r²SCAN run on BaAl4 (No. 139) finished: B0 = 54 GPa
r²SCAN run on LuBi(BO3)2 (No. 148) finished: calculated electronic band gap = 4.39 eV
r2SCAN+U run on CsNiO2 (No. 64) finished: cell volume per atom = 20.5 Å³ per atom
r²SCAN run on KZnP (No. 194) finished: cell volume per atom = 24.2 Å³ per atom [lab value: volume = 24.48 Å³/atom (diffraction)]
r2SCAN+rVV10 run on Cu4TiSe4 (No. 121) finished: calculated direct gap Eg^dir = 1.72 eV [lab value: Cu4TiSe4 (cubic, sulvanite-related 2x2x2 superstructure, F-43c): smallest direct gap = 1.31 eV (powder, diffuse reflectance)]
r2SCAN+U run on CaFeF6 (No. 9) (remark: the magnetic order is undecided) finished: largest atomic magnetic moment = 3.30 μB, saturation magnetic polarisation Js = 0.42 T, energy of the lowest non-ferromagnetic order relative to the ferromagnetic state = 0.0 meV per magnetic atom
PBEsol run on Li13Sb3Te2 (No. 12) finished: cell volume per atom = 18.9 Å³ per atom
HSE06 run on Na2Mn5As4 (No. 166) finished: bandgap calculated with the HSE06 hybrid functional = 0.84 eV